Al2 Cu1 Pt3 [P4/mmm, tetragonal]; PBEsol; cell volume per atom: 14 Å³/atom
Au2 Ga1 Y3 [P4/mmm, tetragonal], uniaxial strain ε = -0.75% along [100]; MACE-MPA-0 (machine-learned potential); E_strain: 0.334 meV per atom; stress along the uniaxial loading direction (positive for tension): -0.613 GPa
gamma-Ge3N4 [Fd-3m], +2% uniaxial strain along [001], other dimensions held; r²SCAN (remark: without LO-TO splitting); highest-frequency Γ mode without LO–TO splitting: 827 cm⁻¹; vs observed: unstrained Ge3N4 (Fd-3m): highest zone-centre phonon = 854 cm⁻¹ (polycrystal, Raman)
B8 aluminum arsenide; sX-LDA (remark: doubtful: it includes the strain energy of another functional's geometry); relative energy vs. the sphalerite-type polymorph: 291.3 meV per atom
Al1 In3 N2 P2 [Cm, monoclinic]; SCAN+rVV10; computed band gap Eg: 0.0 eV
zincblende magnesium selenide, (001) in-plane biaxial strain of +3%; r²SCAN (remark: without LO-TO splitting); highest-frequency Γ mode without LO–TO splitting: 269 cm⁻¹
Cu1 Fe1 N1 [P4/nmm, tetragonal], pressurized to 12 GPa; r²SCAN; magnetic moment per atom: 1.1 Bohr magnetons per atom
As2 Ba2 Cu1 Ni1 [P-6m2, hexagonal]; PET-OMat-S (machine-learned potential); formation energy from the elements: -0.7 eV per atom
Ba1 Ga1 Pd1 Zn1 [R3m, rhombohedral]; PBEsol (remark: doubtful); bare c-axis plasma frequency ωp,c: 2.527 eV; ρλ along the c-axis: 39.92 10⁻¹⁶ Ω m²
SrCu2Al3 [P6/mmm]; PBEsol; lowest zone-centre optic mode frequency (negative when imaginary): 110.7 cm⁻¹; 300 K lattice-scattering resistivity in the basal plane: 12.07 μΩ cm; phonon resistivity ρph parallel to c at T = 300 K: 8.097 μΩ cm; total EPC strength λ: 0.262; mean free path of electrons at 300 K: 15.19 nm
CsPbBr₃ (cesium lead bromide) [Cmcm, orthorhombic]; SOGGA; formation energy from the elements: -1.4 eV per atom
Pb2NH [P-3m1]; HSE06; bulk modulus: 51 GPa
Al3PAs2 [P3m1], at 3 GPa; r²SCAN; cell volume per atom: 21 Å³/atom
InGa3N4 [P-4m2]; GFN1-xTB (tight binding); cell volume per atom: 14 Å³/atom
GaAlAsSb [P3m1]; PET-OMat-S (machine-learned potential); cell volume per atom: 27 Å³/atom
Ag2HgGeS2Te2 [Fmm2]; BEEF-vdW; formation energy from the elements: -0.1 eV per atom
Mo2 S3 Se3 V1 [P3m1, trigonal]; rVV10; cell volume per atom: 20 Å³/atom
SOCl₂ (thionyl dichloride) [P2₁/m, monoclinic]; SevenNet-l3i5+D3(BJ) (machine-learned potential); lowest zone-centre optic mode frequency (negative when imaginary): 31.38 cm⁻¹
Nb2Tl [I4/mmm]; PBEsol; density of states N(E) averaged over approximately EF ± 0.2 eV: 0.831 states/eV per atom; Fermi-surface average of vF: 3.398 10⁵ m/s
MgZnSn2P3Sb [P1]; PBE0; computed band gap Eg: 1.9 eV
C2 Pb5 Si1 [R3m, rhombohedral]; PBEsol; computed band gap Eg: 0.0 eV
Al4 In1 N5 [R-3m, rhombohedral]; PBEsol; elastic tensor component C33: 585.3 GPa; elastic tensor component C44: 157.5 GPa; Poisson's ratio (Voigt–Reuss–Hill average): 0.204; longitudinal sound velocity vl (polycrystalline): 9.504 km s⁻¹; shear sound speed (polycrystalline): 5.798 km s⁻¹; θD from the mean sound velocity: 912.2 K
LiScRhAs [F-43m]; PET-MAD-S 1.6 (machine-learned potential); cell volume per atom: 15 Å³/atom
Hf2 O8 Sr2 Zr1 [C2/m, monoclinic]; PBEsol; hole effective mass (harmonic mean over directions): 2.411 m0; G_VRH: 49.55 GPa; VRH Young's modulus: 130.2 GPa; ω_max(Γ) of the simulation cell: 641.9 cm⁻¹; formation energy referenced to the C2/m phases of Sr₂Hf₃O₈ and Sr₂Zr₃O₈: 2.256 meV per atom; Poisson's ratio (Voigt–Reuss–Hill average): 0.314